Computed values

monoclinic La₃Al₄Ge₂ (space group C2/m) | OFR2 (remark: doubtful: it includes the strain energy of another functional's geometry) | heat of formation: -0.70 eV per atom
cubic Sr₂UZnO₆ (space group Fm3̄m) | SevenNet-l3i5 (machine-learned potential) | lowest Γ-point phonon frequency excluding acoustic modes (imaginary reported as negative): -161.1 cm⁻¹
BaCa2NP (space group P4/mmm), at 6 GPa | HSE06 hybrid DFT | computed band gap: 0.40 eV
monoclinic H₆InGaN₂F₆ (space group Cm), +1% biaxial strain in the (001) plane | DFT-LDA | electron band mass: 0.57 m₀
tetragonal Pd₂AuIn (space group P4/mmm) | HSE06 hybrid DFT | lowest Γ-point phonon frequency excluding acoustic modes (imaginary reported as negative): 97.46 cm⁻¹
tetragonal HfZr₄Zn₅ (space group P4/mmm) | r2SCAN meta-GGA | heat of formation: -0.31 eV per atom
trigonal Zr₂TiVS₈ (space group P3̄m1), at 1 GPa | SevenNet-0+D3(BJ) (machine-learned potential) | mean atomic volume: 18.9 Å3/atom
massicot (lead monoxide), at 0.5 GPa | HSE06+D3 | mean atomic volume: 19.5 Å3/atom [experiment: PbO (Pbcm) at ambient pressure: volume 19.30 Å³/atom (diffraction)]